First-principles data

According to DFT (r2SCAN), tetragonal Co2 Zn1 Zr1 (space group I4/mmm) (lattice parameters set to VCo$_2$Zn values) has a net magnetic moment μ of 0.00 μB/atom.

At the DFT (r2SCAN) level, Ag2CoSnS4 (space group I-42m) (-1.6% biaxial strain in the (100) plane) shows a net magnetic moment μ of 0.00 μB/atom.

At the DFT-PBEsol level, hexagonal Cl3 Na1 V1 (space group P6$_3$/mmc) (remark: not the ground state; doubtful: it relaxed to a cell whose proportions differ from the given one's by over 8%) shows a net magnetic moment μ of 0.48 μB/atom.

According to PBEsol+SOC, tetragonal Cr1 F5 Rb2 (space group P4/mmm) ((001)-plane biaxial strain: +4.5%) has a net magnetic moment μ of 0.00 μB/atom.

At the BLYP level, monoclinic Mn10 Pb1 Si1 (space group C2/m) shows a net magnetic moment μ of 2.73 μB/atom.

At the DFT (r2SCAN) level, orthorhombic Co9 Cu1 Pd2 (space group Immm) shows a net magnetic moment μ of 1.50 μB/atom.

According to r2SCAN+rVV10, rhombohedral Mn3 Si1 Ta2 (space group R-3m) has a net magnetic moment μ of 0.64 μB/atom.

According to DFT (r2SCAN), tetragonal Co1 K1 O2 (space group P4/nmm) ((001)-plane biaxial strain: +2%) (remark: not the ground state) has a net magnetic moment μ of 1.00 μB/atom.

At the DFT (r2SCAN) level, Ru2Cu2Co (space group Immm) shows a net magnetic moment μ of 0.96 μB/atom.

At the DFT-PBEsol level, orthorhombic As1 Co4 Eu2 P3 (space group Amm2) shows a net magnetic moment μ of 1.61 μB/atom.

At the DFT-PBEsol level, cubic Co4 Rh1 Zr1 (space group F-43m) shows a net magnetic moment μ of 1.04 μB/atom.

According to optB86b-vdW+SOC, L12 trinickel aluminide has a net magnetic moment μ of 0.17 μB/atom. Experimentally, it has a net moment of 0.0563 μB/atom (at a low temperature).